DFT results

* Cs2SrCdCl6 [#225], under biaxial strain of -1.6% in the (110) plane: PET-OMAD-S (machine-learned potential) average volume per atom 31.0 Å³ per atom
* B4P3Sb [#38], +1.5% uniaxial deformation along [001]: PBEsol average volume per atom 13.2 Å³ per atom
* Ta5Si [R-3m]: SevenNet-0 (machine-learned potential) average volume per atom 17.5 Å³ per atom
* Na3As-type Na3P: PBEsol average volume per atom 23.1 Å³ per atom [observed: volume 23.32 Å³/atom (165 K, diffraction)]
* Cu2Au2Ag [#15], under biaxial strain of -0.75% in the (001) plane: PBEsol average volume per atom 14.7 Å³ per atom
* B2 LuZn: r2SCAN average volume per atom 20.7 Å³ per atom [observed: volume 21.27 Å³/atom (diffraction)]
* HfWSi2C4 [P3m1]: r²SCAN+SOC average volume per atom 12.3 Å³ per atom
* AgHg2GaSe2S2 [#42]: r²SCAN+D3(BJ) average volume per atom 25.0 Å³ per atom
* MgGa2Se4 [P-42m]: WC average volume per atom 25.1 Å³ per atom
* WRu2Zn [#225], at 7.5 GPa: PET-OMat-S (machine-learned potential) average volume per atom 14.0 Å³ per atom
* tetragonal Fe2B, at 4 GPa: HSE06 average volume per atom 9.3 Å³ per atom [observed: Fe2B (I4/mcm) at ambient pressure: volume 9.24 Å³/atom (diffraction)]
* VPd2 [#71]: r²SCAN+rVV10+SOC average volume per atom 14.0 Å³ per atom [observed: volume 14.18 Å³/atom (diffraction)]